Calculated properties

DFT-r2SCAN gives Sr$_8$Y$_3$Cu$_8$Nb$_4$SiO$_{32}$ (P1, #1) a maximum local moment m$_{max}$ of 0.43 μB, a μ$_{0M}$ of 0.00 T and a magnitude of the spin polarization at the Fermi level of 50 %.
r2SCAN+rVV10 gives CoTaTe$_3$ (P2$_1$/m, #11) (remark: the magnetic order is undecided) a maximum local moment m$_{max}$ of 1.62 μB, a μ$_{0M}$ of 0.00 T, a magnitude of the spin polarization at the Fermi level of 0.00 % and an energy change from FM to the most stable non-FM ordering of -3 meV per magnetic atom.
DFT-r2SCAN predicts that Gd$_8$Lu$_7$RhO$_{24}$ (P$\bar{1}$, #2) (remark: the magnetic order is undecided) has a maximum local moment m$_{max}$ of 6.85 μB, a μ$_{0M}$ of 0.00 T and an energy change from FM to the most stable non-FM ordering of -1 meV per magnetic atom.
DFT-r2SCAN predicts that Ce$_2$Fe$_{12}$Co$_5$ (R$\bar{3}$m, #166) has a maximum local moment m$_{max}$ of 2.85 μB, a μ$_{0M}$ of 1.70 T and a magnitude of the spin polarization at the Fermi level of 69 %.
r2SCAN+rVV10 predicts that AlVO$_3$ (R3c, #161) has a maximum local moment m$_{max}$ of 1.54 μB, a μ$_{0M}$ of 0.50 T and an energy change from FM to the most stable non-FM ordering of 10 meV per magnetic atom.
DFT-r2SCAN predicts that Ba$_3$Fe$_2$O$_6$ (I4/mmm, #139) has a maximum local moment m$_{max}$ of 3.57 μB, a μ$_{0M}$ of 0.00 T and an energy change from FM to the most stable non-FM ordering of -227 meV per magnetic atom.
DFT-r2SCAN gives Pu2Pd2In (P4/mbm) a maximum local moment m$_{max}$ of 4.90 μB, a μ$_{0M}$ of 0.00 T, a magnitude of the spin polarization at the Fermi level of 0.00 % and an energy change from FM to the most stable non-FM ordering of -43 meV per magnetic atom.
DFT-r2SCAN predicts that BiTiRuO$_6$ (P312, #149) has a maximum local moment m$_{max}$ of 1.54 μB, a μ$_{0M}$ of 0.00 T and an energy change from FM to the most stable non-FM ordering of -36 meV per magnetic atom.
DFT-r2SCAN gives TiCr$_5$ (Cmmm, #65) a maximum local moment m$_{max}$ of 2.58 μB, a μ$_{0M}$ of 0.25 T, a magnitude of the spin polarization at the Fermi level of 75 % and an energy change from FM to the most stable non-FM ordering of -220 meV per magnetic atom.
DFT-PBEsol gives Sc$_{35}$FeSb$_{18}$P$_{18}$ (P3m1, #156) a maximum local moment m$_{max}$ of 1.74 μB, a μ$_{0M}$ of 0.00 T, a magnitude of the spin polarization at the Fermi level of 0.00 % and an energy change from FM to the most stable non-FM ordering of -18 meV per magnetic atom.
r2SCAN+rVV10 gives CaGd$_2$Te$_4$ (P2/m, #10) (remark: the magnetic order is undecided) a maximum local moment m$_{max}$ of 7.03 μB, a μ$_{0M}$ of 0.00 T and an energy change from FM to the most stable non-FM ordering of -1 meV per magnetic atom.
DFT-r2SCAN gives Fe4Ni (R-3m) a maximum local moment m$_{max}$ of 2.98 μB, a μ$_{0M}$ of 2.42 T, a magnitude of the spin polarization at the Fermi level of 55 % and an energy change from FM to the most stable non-FM ordering of 138 meV per magnetic atom. When Fe0.8Ni0.2 (alloy) is measured, the saturation moment per atom is 2.22 μB.
DFT-r2SCAN gives Sr$_6$Pt (Pnma, #62) a maximum local moment m$_{max}$ of 0.02 μB, a μ$_{0M}$ of 0.02 T and a magnitude of the spin polarization at the Fermi level of 9 %.
DFT-r2SCAN predicts that DyGa (Cmcm, #63) (remark: 4f moments left out) has a maximum local moment m$_{max}$ of 0.08 μB, a μ$_{0M}$ of 0.06 T, a magnitude of the spin polarization at the Fermi level of 38 % and an energy change from FM to the most stable non-FM ordering of 8 meV per magnetic atom. When it is measured, the ordered moment is 9.8 μB (for Dy, give or take 0.2, at 3 K, by neutron diffraction).
r2SCAN+U gives Ca$_2$FeTeO$_6$ (P2$_1$/c, #14) a maximum local moment m$_{max}$ of 3.43 μB, a μ$_{0M}$ of 0.00 T and an energy change from FM to the most stable non-FM ordering of -10 meV per magnetic atom.
DFT-r2SCAN predicts that Mn$_5$Co$_3$ (Cmmm, #65) has a maximum local moment m$_{max}$ of 3.41 μB, a μ$_{0M}$ of 1.67 T and a magnitude of the spin polarization at the Fermi level of 87 %.
DFT-r2SCAN predicts that Nd$_2$ScSi$_2$ (P4/mbm, #127) (remark: 4f moments left out) has a maximum local moment m$_{max}$ of 0.15 μB, a μ$_{0M}$ of 0.04 T, a magnitude of the spin polarization at the Fermi level of 13 % and an energy change from FM to the most stable non-FM ordering of 5 meV per magnetic atom.
DFT-r2SCAN gives Ti3P-type La$_3$Ge a maximum local moment m$_{max}$ of 0.23 μB and a magnitude of the spin polarization at the Fermi level of 8 %.
DFT-r2SCAN predicts that W$_2$Fe$_3$Si (P6$_3$/mmc, #194) has a maximum local moment m$_{max}$ of 2.45 μB, a μ$_{0M}$ of 1.13 T, a magnitude of the spin polarization at the Fermi level of 11 % and an energy change from FM to the most stable non-FM ordering of 16 meV per magnetic atom.
revTPSS predicts that CrAl$_6$ (Cmcm, #63) (remark: the magnetic order is undecided) has a maximum local moment m$_{max}$ of 0.55 μB, a μ$_{0M}$ of 0.06 T, a magnitude of the spin polarization at the Fermi level of 46 % and an energy change from FM to the most stable non-FM ordering of 8 meV per magnetic atom.
DFT-r2SCAN predicts that V$_4$Ni$_2$P$_3$ (Amm2, #38) has a maximum local moment m$_{max}$ of 1.05 μB, a μ$_{0M}$ of 0.00 T, a magnitude of the spin polarization at the Fermi level of 0.00 % and an energy change from FM to the most stable non-FM ordering of -34 meV per magnetic atom.
DFT-r2SCAN predicts that Li$_2$Ni$_2$N (P4/mmm, #123) (remark: the magnetic order is undecided) has a maximum local moment m$_{max}$ of 0.47 μB, a μ$_{0M}$ of 0.00 T, a magnitude of the spin polarization at the Fermi level of 0.00 % and an energy change from FM to the most stable non-FM ordering of -2 meV per magnetic atom.
DFT-r2SCAN gives Y$_7$Al$_{24}$MoO$_{48}$ (C2, #5) (remark: the magnetic order is undecided) a maximum local moment m$_{max}$ of 1.74 μB, a μ$_{0M}$ of 0.04 T and an energy change from FM to the most stable non-FM ordering of 0.0 meV per magnetic atom.
DFT-r2SCAN gives Co$_2$TiGe (Fm$\bar{3}$m, #225) a maximum local moment m$_{max}$ of 1.20 μB, a μ$_{0M}$ of 0.48 T, a magnitude of the spin polarization at the Fermi level of 100 % and an energy change from FM to the most stable non-FM ordering of 140 meV per magnetic atom. As measured, it has a net moment of 0.497 μB/atom (roughly, at 2 K, by SQUID magnetometry, on a polycrystal).